Computed values

When K3LiZn2S4 (Imm2) (at 5 GPa) is calculated with PBEsol+D3(BJ), the calculated energy gap is 1.53 eV.
When AgLiTaNbO6 (R3) (+1% uniaxial strain along [0001]) is calculated with PBE0@PBE, the calculated min. direct gap is 5.041 eV.
When Sn2HfRuO6 (C2/m) is calculated with PBEsol, the D<sub>calc</sub> is 8.055 g/cm^3, the ⟨d<sub>NN</sub>⟩ is 2.079 angstrom, the lattice constant a is 9.647 angstrom, the lattice parameter b is 5.599 angstrom, the cell parameter along the c axis is 5.750 angstrom and the conventional unit-cell parameter β is 125.5 degrees.
When rutile IrO<sub>2</sub> (-1% [001] uniaxial strain) is calculated with MACE-MPA-0 (machine-learned potential), the strain-induced change in total energy is 1.184 meV per atom and the σ (uniaxial, tension positive) is -3.387 GPa.
We ran rVV10 on siderite (FeCO3) (R-3c) (spins alternating (0001) planes) and found that its density of states within about 0.4 eV of the Fermi energy is 0.625 states/eV per atom and its maximum local spin moment is 3.292 Bohr magnetons. In the lab, FeCO3 (calcite type, R-3c) shows an ordered moment of 5 μB (for Fe, neutron diffraction).
We ran PBE on Ga<sub>3</sub>Pb intermetallic (Pm-3m) and found that its ΔH<sub>f</sub> is 0.08 eV atom⁻¹.
When sodium molybdenum selenide (NaMo<sub>3</sub>Se<sub>3</sub>) (P6<sub>3</sub>/m) (-0.5% biaxial strain parallel to (11-20)) is calculated with SevenNet-0 (machine-learned potential), the strain-induced change in total energy is 0.335 meV per atom and the average in-plane stress (σ<sub>xx</sub> + σ<sub>yy</sub>)/2 (tensile > 0) is -0.503 GPa.
We ran vdW-DF-C09 on B<sub>2</sub>NAs (C2/m) (-3% biaxial strain parallel to (001)) and found that its density of states within about 0.2 eV of the Fermi energy is 0.111 states/eV per atom.
We ran PBE on Mg2TiO4 (P4122) (-3% biaxial strain in the (001) plane) and found that its harmonic average of the effective mass of holes over crystal directions is 1.797 mₑ.
When InGaAl4As6 (C222) (+2.4% biaxial strain in the (001) plane) is calculated with HSE06@PBE, the calculated energy gap is 1.61 eV.
When GeCSi<sub>2</sub>O<sub>8</sub> (C2) is calculated with r2SCAN, the volume per atom is 11.7 Å³/atom.
When α-quartz SiO<sub>2</sub> (P3<sub>2</sub>21) (+2.4% biaxial strain parallel to (0001)) is calculated with PBEsol, the ε(0) is 4.6. Experiment gives unstrained SiO2 (quartz, P3121) a static permittivity of 4.52.
We ran PBE+U on sodium titanium nickel oxide (Na<sub>4</sub>Ti<sub>3</sub>NiO<sub>8</sub>) (R-3m) and found that its net magnetization is 0.25 Bohr magnetons per atom.
We ran HSE06@PBE on LiBaGaF6 (P-31c) and found that its calculated min. direct gap is 8.395 eV.
We ran r2SCAN on WO<sub>2</sub>Cl (P4/mmm) (+0.8% biaxial strain parallel to (001)) (remark: doubtful) and found that its density of states within about 0.2 eV of the Fermi energy is 0.317 states/eV per atom.
We ran PBEsol on potassium tantalum vanadium oxide (K<sub>2</sub>TaVO<sub>6</sub>) (Amm2) ((001) biaxial strain, ε<sub>∥</sub> = -2.25%, ε<sub>⊥</sub> = 0) (remark: doubtful) and found that its harmonic average of the effective mass of holes over crystal directions is 1.585 mₑ and its strain-induced change in total energy is 15.00 meV per atom.
We ran PET-OMat-S (machine-learned potential) on ordered W<sub>0.5</sub>Mo<sub>0.5</sub>N (P6<sub>3</sub>/mmc) (+0.75% biaxial strain parallel to (0001)) and found that its strain-induced change in total energy is 2.625 meV per atom and its average in-plane stress (σ<sub>xx</sub> + σ<sub>yy</sub>)/2 (tensile > 0) is 5.448 GPa.
When TiSiO<sub>4</sub> (Cmmm) is calculated with PW91 (remark: without LO-TO splitting), the highest Γ-point phonon frequency is 829 cm⁻¹.
When ordered Mg<sub>0.6</sub>Zn<sub>0.4</sub>O (R-3m) (-1.5% [0001] uniaxial strain) is calculated with SevenNet-l3i5 (machine-learned potential), the strain-induced change in total energy is 1.659 meV per atom and the σ (uniaxial, tension positive) is -3.551 GPa.
We ran GW (G0W0@PBE) on sodium tin lead iodide (Na<sub>2</sub>SnPbI<sub>6</sub>) (P4/mmm) (pressure: 1.5 GPa) and found that its calculated min. direct gap is 0.645 eV.
When an atomically thin sheet of tin iodide (SnI<sub>2</sub>) is calculated with PBE+D3, the conduction band minimum below the vacuum level is 3.83 eV.
When Nb<sub>2</sub>CN (R-3m) (+2% biaxial strain parallel to (10-10)) is calculated with AM05, the volume per atom is 11.1 Å³/atom.
We ran LAK on InAlPSb (P3m1) (remark: doubtful: it includes the strain energy of another functional's geometry) and found that its ΔH<sub>f</sub> is -0.34 eV atom⁻¹.
We ran SevenNet-0 (machine-learned potential) on ordered KTa<sub>0.5</sub>Nb<sub>0.5</sub>O<sub>3</sub> (Pmm2) and found that its ΔH<sub>f</sub> is -2.59 eV atom⁻¹.
We ran LDA on gallium sulfide (GaS) (R-3m) and found that its volume per atom is 20.8 Å³/atom. Experimentally, GaS (P63/mmc) has a volume of 21.57 Å³/atom (diffraction).
We ran MACE-MPA-0 (machine-learned potential) on lithium zinc antimonide (LiZnSb) (P4/nmm) (+1.5% biaxial strain parallel to (100)) and found that its strain-induced change in total energy is 1.378 meV per atom and its average in-plane stress (σ<sub>xx</sub> + σ<sub>yy</sub>)/2 (tensile > 0) is 0.688 GPa.
We ran PBE on LiSc<sub>2</sub>Ga<sub>2</sub> intermetallic (P4/mbm) (+2.4% biaxial strain parallel to (100)) and found that its volume per atom is 19.9 Å³/atom.
We ran HSE06@PBE on Zr3Ge3N8 (R3) (+1% biaxial strain in the (0001) plane) and found that its calculated min. direct gap is 3.393 eV.
We ran LDA on wurtzite CuCl (P6<sub>3</sub>mc) and found that its calculated energy gap is 1.05 eV. As measured, CuCl (F-43m) has a band gap of 3.5 eV (direct).
When LaYAl2O6 (R32) (+2.4% biaxial strain in the (0001) plane) is calculated with PBEsol, the average electron effective mass is 1.57 mₑ.
When Cd2MnSeTe2 (Imm2) (-3% biaxial strain in the (001) plane) is calculated with LDA (remark: doubtful: the gap is so narrow that the bands may be inverted), the average electron effective mass is 0.03 mₑ.
We ran PBE on AlCuSiSe<sub>4</sub> (Ama2) (remark: doubtful) and found that its density of states within about 0.4 eV of the Fermi energy is 0.285 states/eV per atom.